DFT results

Mg3Cu8GdSbSi4Te3Se12 in Pm / HSE / theoretical electronic band gap 1.03 eV
Li4Ag5CuCd4In10S24 in P-4 / r²SCAN+rVV10 / theoretical electronic band gap 1.09 eV
h-GaTe / G0W0 with spin-orbit coupling / theoretical electronic band gap 1.06 eV; vs lab value: GaTe (P63/mmc): smallest direct gap = 1.45 eV (film, optical transmission)
Al2MgTe4 in I-4, start: r²SCAN / GW (G0W0 from r²SCAN) / theoretical electronic band gap 3.54 eV
Mg5Rb5CsBr2Cl14 in I4mm / HSE / theoretical electronic band gap 4.98 eV
Rb5K2Ag8V5O20 in C2 / r²SCAN+rVV10 / theoretical electronic band gap 1.87 eV
WSi2P4 in R3m / HSE / theoretical electronic band gap 0.76 eV
Rh2LaP in Cmcm / r²SCAN / theoretical electronic band gap 0.00 eV
GaPt4La in Cmmm / r²SCAN / theoretical electronic band gap 0.00 eV
Ta2InS4 in Pmm2 / r²SCAN / theoretical electronic band gap 0.00 eV
Ga4Cd6Cu3LiS14 in C2 / r²SCAN / theoretical electronic band gap 1.05 eV
diamond-cubic Ge in Fd-3m / HSE / theoretical electronic band gap 0.80 eV
PdCd7Hg8O16 in P-1 / HSE / theoretical electronic band gap 1.62 eV
Zr3Lu4O10SCl2 in Pm / HSE / theoretical electronic band gap 4.57 eV
wurtzite AlP in P63mc / DD-RSH-CAM / theoretical electronic band gap 2.87 eV; vs lab value: AlP (F-43m): band gap = 2.45 eV (300 K)
Mn3Ta3N in I4_1md / r²SCAN / theoretical electronic band gap 0.00 eV
Sn2Ti3O8 in Pbam / HSE / theoretical electronic band gap 2.59 eV
ScCdCuS3 in R3m / DD-r²SCANH with spin-orbit coupling / theoretical electronic band gap 1.90 eV
PaLiO3 in R-3 / HSE / theoretical electronic band gap 4.95 eV
PdNi3 in Pmma / r²SCAN / theoretical electronic band gap 0.00 eV
dolomite-type SrSn(BO3)2 in R-3 / HSE / theoretical electronic band gap 5.77 eV
TaAgO3 in R-3 / HSE / theoretical electronic band gap 3.89 eV
SbB4As3O16 in I-4 / r²SCAN0 / theoretical electronic band gap 7.21 eV
Rb4CaBiI3 in P4/nmm / HSE / theoretical electronic band gap 1.83 eV